Formula	Space group	System	Method	Result	measured
orthorhombic CoIrRuW	Pmmm, No. 47	+0.75% uniaxial strain along [100]	MACE-MPA-0 (machine-learned potential)	atomic volume 13.7 Å³ per atom	-
wurtzite GaN	-	-	DFT-PBE	polycrystalline shear modulus in the Voigt-Reuss-Hill approximation 101.4 GPa; E_Hill 253.3 GPa; elastic constant C11 311.5 GPa; elastic constant C12 109.5 GPa; elastic constant C13 78.10 GPa	shear modulus = 123 GPa (isotropic average of measured elastic constants), Young's modulus = 308 GPa (single crystal), C11 = 390 GPa (wurtzite, single crystal, bulk), C12 = 141 GPa (wurtzite, 300 K), C13 = 106 GPa (wurtzite, single crystal, bulk)